ZnTe (space group F-43m)
functional: DFT (PBE)
bulk modulus K: 44 GPa
lab value: bulk modulus 50.9 GPa

PdNi<sub>7</sub>Ge<sub>4</sub>Si<sub>4</sub> (space group Pm), biaxially strained by +2.25% in the (001) plane
functional: DFT (PBEsol)
DOS near E<sub>F</sub> (about ±0.4 eV): 0.352 states/eV per atom

wurtzite AlAs (space group P63mc)
functional: PET-OMAD-S (machine-learned potential)
average volume per atom: 23 Å3/atom
lab value: AlAs (F-43m): volume 22.67 Å³/atom (diffraction)

W<sub>4</sub>VN<sub>5</sub> (space group I4/m), P = 3 GPa
functional: DFT (PBEsol)
unit-cell parameter a: 6.828 Å
c-axis lattice parameter: 4.218 Å
theoretical density: 14.46 g/cm³
mean distance to the closest neighbouring atom: 2.095 Å
shortest bond length from W to its first coordination sphere: 2.130 Å
longest W–X distance (X = first-shell neighbor): 2.304 Å

LiCuMn<sub>2</sub>O<sub>4</sub> (space group P-1), -3.6% (001) biaxial strain, out-of-plane dimension fixed
functional: DFT (PBE)
computed band gap: 0.2 eV

CdHgSn<sub>2</sub>S<sub>4</sub> (space group P3m1)
functional: optB88-vdW
heat of formation: -0.5 eV per atom

RuCuAl2 (space group P4/mmm)
functional: DFT (PBEsol)
Debye characteristic temperature from elastic data: 509.1 K

ZrTiN<sub>2</sub>I<sub>2</sub> (space group Pmm2), -2.4% [100] uniaxial strain, lateral dimensions fixed
functional: r²SCAN+rVV10
computed minimum direct energy gap: 0.602 eV

S2 Te2 V1 W1 (space group P6̄m2)
functional: PBE+D3(BJ)
theoretical density: 7.633 g/cm³
mean distance to the closest neighbouring atom: 2.546 Å
unit-cell parameter a: 3.265 Å
c-axis lattice parameter: 13.06 Å
average distance from the W site to its 6 nearest neighbors: 2.434 Å

MgPt (space group Pm-3m)
functional: DFT (PBE)
average volume per atom: 16 Å3/atom

SnPBr (space group P3m1)
functional: DFT-LDA
remark: doubtful: the gap is so narrow that the bands may be inverted
electron band mass: 0.36 m₀

AlCoPtNi (space group Pmmm), ε_[001] = +1%, uniaxial
functional: EAM (force field)
average volume per atom: 13 Å3/atom

BaSrTi<sub>2</sub>O<sub>6</sub> (space group P4/mmm), biaxially strained by +3% in the (001) plane
functional: DFT (PBEsol)
electron band mass: 0.59 m₀

NaCu<sub>3</sub>O<sub>2</sub> (space group R-3m)
functional: DFT (PBE)
heat of formation: -0.6 eV per atom

MoSSe (space group P3m1)
functional: HSE06@PBE
computed minimum direct energy gap: 1.713 eV

CdZnO2 (space group Pmc21)
functional: DFT (PBEsol)
lowest optical-branch frequency at the BZ center (negative for an imaginary mode): 51.95 cm⁻¹

Ga<sub>2</sub>SeS, sheet, biaxial strain ε<sub>∥</sub> = +4%
functional: DFT (PBE)
remark: doubtful
E<sub>vac</sub> − E<sub>VBM</sub>: 5.8 eV

LaYSc2O6 (space group Pm), at 3 GPa
functional: DFT (PBE)
unit-cell parameter a: 6.055 Å
b lattice parameter: 3.622 Å
c-axis lattice parameter: 6.183 Å
theoretical density: 5.077 g/cm³
mean distance to the closest neighbouring atom: 2.124 Å
shortest bond length from Sc to its first coordination sphere: 1.946 Å

GaAlN2 (space group P3m1), P3m1 order with 17% unlike pairs
functional: PBE+D3
remark: doubtful: it includes the strain energy of another functional's geometry
heat of formation: -1.0 eV per atom

CaH<sub>12</sub>O<sub>6</sub>Br<sub>2</sub> (space group P321)
functional: DFT (PBE)
computed minimum direct energy gap: 4.285 eV

GdWB<sub>4</sub> (space group Pbam)
functional: PBE+U
net magnetic moment μ: 1.2 Bohr magnetons per atom

hcp Ni (space group P6<sub>3</sub>/mmc)
functional: revPBE
average volume per atom: 11 Å3/atom
lab value: Ni (Fm-3m): volume 10.94 Å³/atom (diffraction)

Ga<sub>7</sub>P<sub>4</sub>Sb<sub>3</sub> (space group Cm), Cm atomic arrangement with 48% mixed pairs
functional: DFT (PBE)
heat of formation: -0.3 eV per atom

antifluorite Mg<sub>2</sub>Sn
functional: DFT-LDA
bulk modulus K: 48 GPa
lab value: bulk modulus 41 GPa

K<sub>4</sub>ClBr<sub>3</sub> (space group Cmmm)
functional: DFT (PBE)
theoretical density: 2.829 g/cm³
mean distance to the closest neighbouring atom: 3.421 Å
unit-cell parameter a: 7.974 Å
b lattice parameter: 15.94 Å
c-axis lattice parameter: 3.986 Å
average distance from the K site to its 14 nearest neighbors: 3.681 Å

WGeSi2O8 (space group P3m1)
functional: PBE0@PBE
computed minimum direct energy gap: 4.341 eV

Hf3ZrSe8 (space group C2/m), -1% biaxial strain in the (100) plane
functional: r²SCAN+rVV10
remark: doubtful
electron band mass: 0.44 m₀

ZrNiSi2 (space group Pmn21)
functional: DFT (PBEsol)
longest Zr–X distance (X = first-shell neighbor): 3.395 Å

Rb<sub>2</sub>Au<sub>2</sub>Zr<sub>2</sub>PN<sub>3</sub> (space group Fmm2)
functional: DFT (PBE)
average volume per atom: 26 Å3/atom

Cu<sub>12</sub>Sn<sub>3</sub>Sb (space group Pmm2)
functional: MACE-MPA-0 (machine-learned potential)
isotropic shear modulus μ (Hill approximation): 30.78 GPa
E<sub>VRH</sub>: 84.03 GPa
ν<sub>VRH</sub>: 0.365
longitudinal wave velocity of the polycrystalline aggregate: 4.045 km/s
polycrystalline shear wave velocity: 1.864 km/s
Debye characteristic temperature from elastic data: 256.2 K

CaZrPd4Bi2 (space group R-3m), at 8 GPa
functional: PET-OMat-S (machine-learned potential)
average volume per atom: 19 Å3/atom

WTaGeSi<sub>3</sub> (space group P4mm)
functional: DFT (PBEsol)
heat of formation: -0.4 eV per atom